{"compound": "Fe2Co3MnNi2", "space_group": "Pmmm", "method": "PET-OMat-S (machine-learned potential)", "volume per atom [A^3/atom]": 11}
{"compound": "wurtzite InP", "method": "Vashishta (force field)", "volume per atom [A^3/atom]": 26, "experiment": "InP (F-43m): volume = 25.27 Å³/atom (diffraction)"}
{"compound": "Co6ZrPtGe5", "space_group": "P-6m2", "method": "PBE", "volume per atom [A^3/atom]": 14}
{"compound": "Cs2O", "space_group": "R-3m", "system": "ε_biax = -2% in the (0001) plane", "method": "LDA", "volume per atom [A^3/atom]": 29, "experiment": "unstrained Cs2O (R-3m): volume = 33.10 Å³/atom (diffraction)"}
{"compound": "Ga-I", "system": "ε_[010] = +2.4%, uniaxial", "method": "MACE-MPA-0 (machine-learned potential)", "volume per atom [A^3/atom]": 20, "experiment": "unstrained Ga (Cmce): volume = 19.47 Å³/atom (diffraction)"}
{"compound": "ZrWSi2", "space_group": "Pmmm", "system": "at 3 GPa", "method": "PBE", "volume per atom [A^3/atom]": 16}
{"compound": "Ga2Al2As3Bi", "space_group": "Pm", "method": "PBE+D3(BJ)", "volume per atom [A^3/atom]": 25}
{"compound": "NbCoSn", "space_group": "F-43m", "method": "PBE", "volume per atom [A^3/atom]": 18, "experiment": "volume = 17.57 Å³/atom (diffraction)"}
{"compound": "MoAl", "space_group": "P-6m2", "method": "MACE-MPA-0 (machine-learned potential)", "volume per atom [A^3/atom]": 16}
{"compound": "pyrite-type SiO2", "space_group": "Pa-3", "system": "external pressure of 8 GPa", "method": "PET-MAD-S 1.6+D3(BJ) (machine-learned potential)", "volume per atom [A^3/atom]": 7, "experiment": "SiO2 (P3221) at ambient pressure: volume = 12.54 Å³/atom (diffraction)"}
{"compound": "PrNi2Si2", "space_group": "I4/mmm", "method": "RPBE+U", "remark": "doubtful: the cell isn't fully relaxed", "volume per atom [A^3/atom]": 16, "experiment": "volume = 15.72 Å³/atom (diffraction)"}
{"compound": "SnSiGe2", "space_group": "Cm", "system": "ε_[100] = +1%, uniaxial", "method": "LDA", "volume per atom [A^3/atom]": 24}